When MnFe2Ni3 [C2/m] (-1.5% biaxial strain in the (100) plane) is calculated with MEAM (force field), the volume is 11.4 Å³ per atom.
We ran rev-vdW-DF2 on TaMoSe₂Te₂ [No. 156] ((0001) biaxial strain, ε = +1.2%) and found that its volume is 24.2 Å³ per atom.
We ran GGA-PBE on Zr₃TaC₄ [No. 166] and found that its volume is 12.5 Å³ per atom.
We ran PET-OMAD-S (machine-learned potential) on YSc3Al2N6 [P3m1] (P3m1 order with 25% unlike pairs) and found that its volume is 10.7 Å³ per atom.
When unstrained WS2 (P63/mmc) is measured, the volume is 17.68 Å³/atom (diffraction). We ran GFN1-xTB (tight binding) on WS₂ [No. 194] ((0001) biaxial strain, ε = +0.8%) and found that its volume is 17.3 Å³ per atom.
We ran GGA-PBE on ordered Ge₀.₇₅Si₀.₂₅ [No. 12] (uniaxially strained by +3% along [001]) and found that its volume is 23.5 Å³ per atom.
When LaFe₂P₂ [No. 139] is calculated with PET-MAD-S 1.6 (machine-learned potential), the volume is 16.0 Å³ per atom.
We ran LDA on 2H-SnS₂ [No. 164] and found that its volume is 21.4 Å³ per atom.
In experiments on IrMn (P4/mmm), the volume is 13.53 Å³/atom (diffraction). When IrMn [No. 12] is calculated with GGA-PBEsol, the volume is 13.0 Å³ per atom.
When Ti₂NbVO₈ [No. 47] is calculated with GGA-PBEsol, the volume is 10.6 Å³ per atom.
We ran GGA-PBE on ordered Si₃.₅Ge₁.₅C₂ [No. 160] ((0001) biaxial strain, ε = -1.5%) and found that its volume is 13.9 Å³ per atom.
When ordered SrHf₀.₅Ti₀.₅O₃ [No. 12] is calculated with MACE-MPA-0 (machine-learned potential), the volume is 13.1 Å³ per atom.
We ran MACE-MPA-0+D3(BJ) (machine-learned potential) on CdSnO₃ [No. 155] and found that its volume is 13.1 Å³ per atom.
We ran GFN1-xTB (tight binding) on Ga3Al3NAs5 [Pm] (+1.2% uniaxial strain along [001]) and found that its volume is 20.7 Å³ per atom.
When In₃GaAl₂Sb₆ [No. 8] (uniaxially strained by +2.4% along [100]) is calculated with LDA, the volume is 31.6 Å³ per atom.
In experiments on unstrained RbAu4In2 (I4/mcm), the volume is 23.06 Å³/atom (293 K, diffraction). When RbAu₄In₂ [No. 140] (uniaxially strained by +0.8% along [001]) is calculated with GGA-PBEsol, the volume is 23.0 Å³ per atom.
We ran MACE-MPA-0 (machine-learned potential) on ZrMoSi [No. 189] and found that its volume is 16.8 Å³ per atom.
When C15b MgCu₄Sn (at 16 GPa) is calculated with RPBE+D3, the volume is 12.7 Å³ per atom.
We ran r²SCAN on TaNb6N7 [R-3] (at 6 GPa) and found that its volume is 10.6 Å³ per atom.
We ran GGA-PBEsol on Sc₃InBN₅ [No. 107] and found that its volume is 11.0 Å³ per atom.
We ran GFN1-xTB (tight binding) on Sn4SiGe3 [P3m1] (+3% biaxial strain in the (0001) plane) and found that its volume is 29.1 Å³ per atom.
We ran GGA-PBEsol on ordered Nb₀.₅Ta₀.₅ [No. 166] and found that its volume is 18.0 Å³ per atom.
When In₂NAs [No. 115] is calculated with GGA-PBEsol, the volume is 21.1 Å³ per atom.
We ran PET-OMAD-S (machine-learned potential) on Ga₂AlAs₃ [No. 156] and found that its volume is 22.8 Å³ per atom.
When C (P63/mmc) is measured, the volume is 8.82 Å³/atom (diffraction). When hexagonal graphite (C) is calculated with LDA, the volume is 8.3 Å³ per atom.
When Ba2SnTiO6 [Amm2] (+1% uniaxial strain along [001]) is calculated with PET-OMAD-S (machine-learned potential), the volume is 13.6 Å³ per atom.
We ran GGA-PBE on Cd3BeSe2Te2 [P3m1] and found that its volume is 29.3 Å³ per atom.
When CsLiCoF₄ [No. 123] is calculated with PET-OMat-S+D3(BJ) (machine-learned potential), the volume is 16.5 Å³ per atom.
When Ti₃GeO₈ [No. 6] (uniaxially strained by -2% along [010]) is calculated with GGA-PBEsol, the volume is 15.7 Å³ per atom.
As measured, unstrained InP (F-43m) has a volume of 25.41 Å³/atom (diffraction). When WZ InP (uniaxially strained by +1% along [0001]) is calculated with GFN1-xTB (tight binding), the volume is 26.8 Å³ per atom.
When LaYO₃ [No. 156] ((0001) biaxial strain, ε = -2.4%) is calculated with rev-vdW-DF2, the volume is 14.6 Å³ per atom.
When BiTaSe4 [Cm] is calculated with optB88-vdW, the volume is 27.4 Å³ per atom.